DFT results

aluminium trichloride (AlCl3) (R-3) (at a pressure of 3 GPa) was studied in rev-vdW-DF2, where its volume equals 20 Å³ per atom. Measurements on AlCl3 (C2/m) at ambient pressure find a volume of 22.09 Å³/atom (diffraction).
IrBaGeO6 (P312) was studied in mBEEF (remark: not the ground state), where its formation energy equals -1.7 eV per atom.
GaZn2CaSi (I-4m2) was studied in DFT-PBEsol, where its resistivity at 300 K equals 14 μΩ cm.
Within PET-OMAD-S (machine-learned potential), WVNbTi (F-43m) (biaxially strained by +1.5% in the (001) plane) (remark: without LO-TO splitting) is found to have a highest zone-center phonon frequency of 259 cm⁻¹.
Ga4InP2Sb3 (R3m) (at a pressure of 2 GPa) was studied in DFT-r2SCAN, where its lowest optical phonon at the zone centre (negative if imaginary) equals 34.47 cm⁻¹.
Within DFT-PBEsol, In2Ga3As3Bi2 (R3m) (remark: without LO-TO splitting) is found to have a highest zone-center phonon frequency of 236 cm⁻¹.
Within SOGGA, Zn2ZrCd (P4/mmm) (remark: without LO-TO splitting) is found to have a highest zone-center phonon frequency of 198 cm⁻¹.
CdMgBa10 (I4/mmm) was studied in MACE-MPA-0 (machine-learned potential), where its formation energy equals -0.1 eV per atom.
chalcopyrite cadmium silicon diarsenide was studied in DFT-PBEsol, where its volume equals 24 Å³ per atom.
Within DFT-HSE06, Cd2Pb2SSe3 (Pm) is found to have a shortest distance from Se to its first shell of neighbours of 2.823 Å and a longest distance from Se to its first shell of neighbours of 3.067 Å.
Within r²SCAN+D3(BJ), NbScSr2O6 (C2/m) is found to have a mean electronic relative permittivity of 4.510 and a long-wavelength refractive index (mean over directions) of 2.124.
zinc-blende MgSe (F-43m) (-2.25% biaxial strain in the (110) plane) was studied in SCAN, where its energy relative to the unstrained cell equals 7.114 meV/atom and its mean in-plane stress, positive in tension equals -1.860 GPa.
Within DFT-HSE06, Pt2IrAg (Pmmm) is found to have a density of states within about 0.2 eV of the Fermi level of 0.809 states/eV per atom and a mean Fermi velocity of 3.688 10⁵ m/s.
AlGaIn3N5 (R3m) was studied in DFT-PBEsol, where its bulk modulus equals 153 GPa.
Within PBEsol+D3, CdCu2SiS2Se2 (Fmm2) (remark: without LO-TO splitting) is found to have a highest zone-center phonon frequency of 482 cm⁻¹.
CaBaAs2 (P-6m2) was studied in PET-MAD-S 1.6+D3(BJ) (machine-learned potential), where its volume equals 31 Å³ per atom.